Calculated properties

ordered Mg0.5Zn0.5O [No. 141] by PBE -> computed least direct gap 2.87 eV; vs observed: Mg0.5Zn0.5O (alloy, P63mc): band gap 4.5 eV (film)
Sc2NH2 [No. 164] by isotropic Eliashberg theory in PBEsol -> superconducting temperature by isotropic Eliashberg theory 0.0 K
GdRuAl [No. 63] by r2SCAN -> computed band gap 0.00 eV
LaAgSe2 [P21/c] by r2SCAN -> formation energy -1.53 eV/atom
HoGa3(BO3)4 [No. 155] by r²SCAN, of the electrons alone, at long wavelengths -> refractive index 1.823, birefringence 0.082
Zr3O4F4 [I-42m] by r2SCAN -> net magnetic moment 0.00 μB/atom
half-Heusler MgCuSb [F-43m] by PBEsol -> logarithmic mean energy of the phonons that couple 13.5 meV, product of λ and the phonons' mean square energy 39 meV²
K2NiF6 [No. 225] by r²SCAN, of the electrons alone, at long wavelengths -> birefringence 0.000, refractive index 1.534
AgO [No. 148] by r2SCAN (remark: the magnetic order is undecided) -> net magnetic moment 0.03 μB/atom
alpha-MgH2 [P42/mnm] by HSE06 -> volume 10.1 Å³/atom; vs observed: volume 10.27 Å³/atom (diffraction)
LiTlMg2Te3 [No. 156] by at 0 K, r²SCAN -> largest clamped Pockels coefficient r 8.22 pm/V, largest clamped n³r 112.6 pm/V, largest clamped n³r over the permittivity along the field 10.98 pm/V
La2IrI [No. 166] by phonons alone in PBEsol, at 300 K -> mean free path of electrons at 300 K 11.6 nm